NiZr₂S₄ in Cm
functional: HSE06 hybrid DFT
theoretical E_gap: 0.8 eV

WNiP in Pnma
functional: r2SCAN meta-GGA
mean atomic volume: 12 Å³ per atom

Sn₁₆ICl₈F₅₅ in Pm
functional: r²SCAN+rVV10
formation energy per atom: -2.4 eV/atom

NiMo₂O₆ in P4₂/mnm
functional: r2SCAN meta-GGA
formation energy per atom: -1.9 eV/atom

olivine-type Mg₂SiSe₄
functional: r²SCANh
theoretical direct gap Eg^dir: 3.20 eV
mass per unit volume: 3.99 g/cm³
signed distance to the hull of all other phases (positive above): -25 meV per atom

ordered Zr₀.₅Ti₀.₅O₂ in I4₁/amd
functional: HSE06 hybrid DFT
theoretical direct gap Eg^dir: 5.16 eV
mass per unit volume: 4.61 g/cm³
signed distance to the hull of all other phases (positive above): 95 meV per atom
experimental value: Zr0.5Ti0.5O2 (alloy, Pbcn): band gap = 3.65 eV (diffuse reflectance at room temperature); Zr0.5Ti0.5O2 (orthorhombic, Pbcn): density = 5.06 g/cm³

Rb₂FeF₆ in I4/mmm
functional: r²SCAN+U fit to orders, mean field
TC^MFA (total-energy mapping): 4 K

Cr₃WO₅N in P1
functional: r²SCAN+U
magnetic moment: 0.0 μB/atom

K₂CuAuCl₆ in P2₁
functional: r²SCAN+rVV10
mean atomic volume: 25 Å³ per atom

KLi2AcBi2 in P-3m1
functional: r2SCAN meta-GGA
incompressibility: 23 GPa

SmMnCoSiC in C2/m
functional: r2SCAN meta-GGA
mass per unit volume: 7.14 g/cm³
signed distance to the hull of all other phases (positive above): 19 meV per atom
electronic density of states at the Fermi level N(EF): 0.31 per eV per atom

BaCu2Ge2 in I4/mmm, no spin
functional: r2SCAN meta-GGA
incompressibility: 67 GPa